When KLaSn2O6 (#121) is calculated with DFT (PBEsol), the mean atomic volume is 13.2 A^3/atom. When WSiC2 (#156) is calculated with PET-MAD-S 1.6 (machine-learned potential), the mean atomic volume is 11.4 A^3/atom. We ran DFT (PBE) on 19H-carborundum and found that its mean atomic volume is 10.5 A^3/atom. When it is measured, the volume is 10.34 Å³/atom (diffraction). When In6PAs5 (#8) (-4.5% equibiaxial strain in (100)) is calculated with MACE-MPA-0 (machine-learned potential), the mean atomic volume is 28.1 A^3/atom. When CuNiSi2O6 (#15) is calculated with PBE+U, the mean atomic volume is 11.1 A^3/atom. When Pb3ZnSe4 (#166) is calculated with PET-MAD-S 1.6 (machine-learned potential), the mean atomic volume is 26.5 A^3/atom. We ran PET-OMat-S (machine-learned potential) on hexagonal FeGe (P6/mmm) and found that its mean atomic volume is 14.4 A^3/atom. Measurements on FeGe (P213) find a volume of 12.89 Å³/atom (diffraction). We ran r²SCAN+D3(BJ) on SnCdO2 (#99) and found that its mean atomic volume is 16.7 A^3/atom.